Computed values

DD-r²SCANH with spin-orbit coupling gives Rb2Zn2W3O12 [R3] a calculated band gap E_g of 7.56 eV.
HSE06 gives NaLiTiO3 [C2/m] a calculated band gap E_g of 4.80 eV.
HSE06 with spin-orbit coupling gives Pb2AlTaO6 [Fm-3m] a calculated band gap E_g of 3.37 eV.
PBE gives LaSn [Pnma] a calculated band gap E_g of 0.00 eV.
HSE06 predicts that AgCu2TaTe4 [P-42m] has a calculated band gap E_g of 1.67 eV.
PBE predicts that LaBiOS2 [C2/m] (no spin) has a calculated band gap E_g of 0.98 eV. As measured, LaBiOS2 (P4/nmm) has an optical gap of 1.0 eV (from a Tauc plot that assumes a direct transition, at an unstated temperature, by diffuse reflectance, on a powder).
HSE06 predicts that Bi2Sn5I10 [R-3m] has a calculated band gap E_g of 0.60 eV.
r²SCAN+rVV10 predicts that Mg3HgSe4 [P-43m] has a calculated band gap E_g of 1.84 eV.
HSE06 gives Na2ScAgBi2 [P-4m2] a calculated band gap E_g of 1.24 eV.
HSE06 gives MgPdF6 [R-3] a calculated band gap E_g of 4.22 eV.
HSE06 gives K3LuI6 [C2] a calculated band gap E_g of 4.66 eV.
r²SCAN predicts that Lu2NiPb2 [C2/m] has a calculated band gap E_g of 0.00 eV.